Simulation summary

Within DFT (r2SCAN), tetragonal CaRhSi3 (I4mm, tetragonal) is found to have a ΔH_f of -0.6 eV atom⁻¹.
Within DFT (r2SCAN), orthorhombic zirconium diphosphate (Pnnm, orthorhombic) is found to have a net spin moment of 0.0 μB/atom.
Within VASP (PBE), Au grown on −2%-strained Pd(100) at 260 K and a deposition rate of 0.003 ML/s is found to have a surface diffusion barrier on terraces of 0.552 eV, a total barrier for downward step crossing of 0.488 eV, a base-10 logarithm of the areal density of islands in cm⁻² of 12.73, a seed-layer fraction not covered at 1 monolayers of 6.76 % and an atoms incorporated in the seed via site exchange of 0.0 %.
Within DFT (r2SCAN), NaLiWO4 (P4122) is found to have a ΔH_f of -2.4 eV atom⁻¹.
Ge: germanium with 3 O added, structure 6ac2f8 was studied in DFT (r2SCAN), where its energy relative to the initial configuration equals -4.95 eV.
Within hybrid DFT (HSE06), trigonal boron phosphide (P3m1, trigonal) is found to have a computed VBM–CBM gap of 2.0 eV. In the lab, BP (sphalerite) shows a band gap of 2.1 eV (298 K, approximate).
tetragonal strontium cyanamide (I4/mcm, tetragonal) (compare: structure) was studied in RPBE, where its DFT-RPBE band gap energy E_g equals 3.12 eV.
tetragonal SrNdGaO4 (I4mm, tetragonal) was studied in DFT (r2SCAN), where its crystal density equals 6.68 g/cc and its formation energy with respect to competing phases equals 4 meV atom⁻¹.
cubic CaMg (Pm-3m, cubic) was studied in DFT (r2SCAN), where its crystal density equals 1.71 g/cc, its formation energy with respect to competing phases equals 18 meV atom⁻¹, its cohesive energy per atom equals 1.98 eV atom⁻¹ and its density of states at the Fermi level equals 0.78 per eV per atom.
rhombohedral Hf9Pb2C8 (R-3m, rhombohedral) was studied in r2SCAN+rVV10, where its net spin moment equals 0.0 μB/atom.
orthorhombic BaBiO2I (Cmcm, orthorhombic) was studied in vdW-DF3-opt2, where its net spin moment equals 0.0 μB/atom.
Within r2SCAN+U, double perovskite Ba2NiMoO6 is found to have a V/N of 13 Å3/atom. In the lab, it shows a volume of 13.03 Å³/atom (diffraction).
Within r2SCAN+rVV10, orthorhombic Ag2GeTe3 (Imm2, orthorhombic) is found to have a crystal density of 6.03 g/cc, a formation energy with respect to competing phases of 21 meV atom⁻¹, a cohesive energy per atom of 3.03 eV atom⁻¹ and a density of states at the Fermi level of 0.17 per eV per atom.
Within DFT (r2SCAN), AuCu3-type UIr3 is found to have a ΔH_f of -0.7 eV atom⁻¹.
CaAlSi (P63/mmc) was studied in DFT (r2SCAN), where its V/N equals 22 Å3/atom.
10^18.33 cm⁻³ Be-doped GaAs from growth at 500 °C and anion share 0.5 was studied in HSE (33% exact exchange) defect energies in mass action, where its log10 of the p-type carrier density in 1/cm³ equals 18.33 and its chemical potential excess over saturation equals -0.287 eV.
Within hybrid DFT (HSE06), monoclinic LaGaBr6 (P2, monoclinic) is found to have a ΔH_f of -1.5 eV atom⁻¹.
Within DFT (r2SCAN), orthorhombic LaNi4Al(100) (Cmmm, orthorhombic) (spin-paired calculation) is found to have a WF of 3.5 eV.
Within r2SCAN+rVV10, monoclinic TlInO2Br2 (P2/c, monoclinic) is found to have a ΔH_f of -1.1 eV atom⁻¹.
Within VASP (PBEsol with hybrid band edges), 4H-SiC, doped with 10^17.7 cm⁻³ Al, grown at 1400 °C with anion share 1 and 10^−2.5 bar of hydrogen, annealed at 1400 °C (remark: hydrogen from H2 or its compound with the anion, whichever gives it the lower chemical potential) is found to have a log10 of the p-type carrier density in 1/cm³ of 15.69, a log₁₀(compensating charge density/cm⁻³) of 12.42, a log₁₀(solubility/cm⁻³) of 19.02 and a chemical potential excess over saturation of -0.822 eV.
Within r2SCAN+rVV10, orthorhombic CaNiGe (Pnma, orthorhombic) is found to have a V/N of 18 Å3/atom.
Within VASP (PBE, rigid bands), CCH|Si3|H at −2.1% strain with 20×10¹² holes per cm² is found to have a band gap change due to the Stark effect of 4 meV.
Within DFT (r2SCAN), orthorhombic CeTi2Si (Cmcm, orthorhombic) is found to have a V/N of 21 Å3/atom.
Within DFT (PBE), tetragonal CsNi2P2 (I4/mmm, tetragonal) is found to have a crystal density of 4.84 g/cc, a formation energy with respect to competing phases of -24 meV atom⁻¹, a cohesive energy per atom of 3.95 eV atom⁻¹ and a density of states at the Fermi level of 0.47 per eV per atom.
Within DFT (r2SCAN), monoclinic KBa2VO5 (Cc, monoclinic) is found to have a crystal density of 4.71 g/cc and a cohesive energy per atom of 5.46 eV atom⁻¹.
10^16.9 cm⁻³ Li-doped CdTe from growth at 650 °C and anion share 1 was studied in HSE (33% exact exchange) with PBEsol spin-orbit shift, where its acceptor level E_A equals 0.0498 eV.
1T'''-molybdenum disulphide (P31m, trigonal) was studied in r2SCAN+rVV10, where its crystal density equals 4.82 g/cc, its formation energy with respect to competing phases equals 191 meV atom⁻¹ and its cohesive energy per atom equals 4.85 eV atom⁻¹. Measurements on MoS2 (P63/mmc) find a cohesive energy of 5.13 eV per atom (heats of formation). Measurements on MoS2 (hexagonal, molybdenite, P63/mmc) find a density of 5.06 g/cm³ (288 K).
Within embedded-cluster CASCI(3,5) on r2SCAN orbitals, Cr³⁺-doped Cs2KInF6 at 4.5 GPa is found to have a ²E excitation energy of 1.970 eV, a ⁴T_2 Stokes shift of 0.346 eV and an emission energy of 1.406 eV.
Within VASP (PBE, rigid bands), the H/H-terminated Si4 slab strained by −1% with an areal electron density of 15×10¹² cm⁻² is found to have a band gap change due to the Stark effect of -28 meV.
Within G0W0 with spin-orbit coupling, trigonal Sn(SO3)(SO4) (P3, trigonal) is found to have a computed VBM–CBM gap of 6.4 eV.
Hg in a 400 nm Ga16In20N36 layer doped at 1 × 10¹⁸ cm⁻³ was studied in HSE06 multiphonon and radiative capture in SRH statistics, where its decimal logarithm of the non-radiative Shockley–Read–Hall lifetime equals -8.87 s.
Within DFT (r2SCAN), tetragonal UWO6 (P4, tetragonal) is found to have a net spin moment of 0.0 μB/atom.